First-principles data

[r2SCAN] K2AsH (Cmcm): rigidity modulus = 7 GPa, Young's modulus = 18 GPa
[r2SCAN] Fe3Ge2 (#166): rigidity modulus = 66 GPa, Young's modulus = 169 GPa
[r2SCAN] HfGe15Te8Se8 (#1): rigidity modulus = 15 GPa, Young's modulus = 37 GPa
[r²SCAN+rVV10] Ca2Pt2Sn3 (#63): rigidity modulus = 36 GPa, Young's modulus = 95 GPa
[PBEsol] ordered TiGe1.5Si0.5 (#20): rigidity modulus = 100 GPa, Young's modulus = 240 GPa
[r2SCAN] La4As3 (#220): rigidity modulus = 31 GPa, Young's modulus = 81 GPa
[r2SCAN] Ca3Be2Si4 (P-62m): rigidity modulus = 60 GPa, Young's modulus = 140 GPa
[r²SCAN+U] Y8Ni3SnF32 (#12): rigidity modulus = 28 GPa, Young's modulus = 73 GPa
[r²SCAN+rVV10] Pd2Cu2H (#123): rigidity modulus = 63 GPa, Young's modulus = 168 GPa
[r2SCAN] Sr2BeO3 (#64): rigidity modulus = 56 GPa, Young's modulus = 144 GPa
[r²SCAN+rVV10] Zr2(CN2)N2 (#164): rigidity modulus = 26 GPa, Young's modulus = 75 GPa
[r²SCAN+rVV10] Cs2GeSe4 (#12): rigidity modulus = 8 GPa, Young's modulus = 20 GPa
[r2SCAN] epsilon-niobium(III) nitride: rigidity modulus = 76 GPa [experiment: NbN (hexagonal epsilon-NbN, P63/mmc): shear modulus 200.5 GPa (ceramic, 300 K, ultrasonic interferometry)]
[r²SCAN+rVV10] BaTl2Sb (#123): rigidity modulus = 21 GPa, Young's modulus = 52 GPa
[r²SCAN+U] ScWO4 (#2): rigidity modulus = 75 GPa, Young's modulus = 199 GPa
[r2SCAN] Sc2HfO5 (Cmcm): rigidity modulus = 69 GPa, Young's modulus = 182 GPa
[r²SCAN+rVV10] aluminium monotelluride (#194): rigidity modulus = 16 GPa, Young's modulus = 39 GPa
[r2SCAN] Mg3CuZn2Sn3 (#156): rigidity modulus = 40 GPa, Young's modulus = 99 GPa
[r2SCAN] Mg15Hf48MnN16 (#42): rigidity modulus = 80 GPa, Young's modulus = 197 GPa
[r2SCAN] Ti3MoB4 (#6): rigidity modulus = 205 GPa, Young's modulus = 480 GPa
[r²SCAN+rVV10] Cu3SiTe4 (#121): rigidity modulus = 22 GPa, Young's modulus = 59 GPa
[r2SCAN] Nb4Ru (#166): rigidity modulus = 75 GPa, Young's modulus = 201 GPa
[r2SCAN] Hf2MoC3 (P-3m1): rigidity modulus = 207 GPa, Young's modulus = 499 GPa
[r²SCAN+rVV10] Ag(C6H6)(ClO4) (#63): rigidity modulus = 10 GPa, Young's modulus = 25 GPa
[r2SCAN] κ-Co3AlC: rigidity modulus = 122 GPa, Young's modulus = 310 GPa
[r2SCAN] OsPt15B16 (#8): rigidity modulus = 52 GPa, Young's modulus = 144 GPa
[r²SCAN+U+rVV10] LiCuMnCl4 (#74): rigidity modulus = 17 GPa, Young's modulus = 44 GPa
[r2SCAN] ordered Sn0.25Ge0.25Si0.5 (#122): rigidity modulus = 51 GPa, Young's modulus = 125 GPa
[r2SCAN] EuAl12O19 (#186): rigidity modulus = 125 GPa, Young's modulus = 312 GPa
[r2SCAN] CsMo2TcS3 (#11): rigidity modulus = 16 GPa, Young's modulus = 42 GPa
[r2SCAN] Li3Ni4Si2 (#164): rigidity modulus = 61 GPa, Young's modulus = 155 GPa
[r2SCAN] LuGe2 (Cmcm): rigidity modulus = 52 GPa, Young's modulus = 129 GPa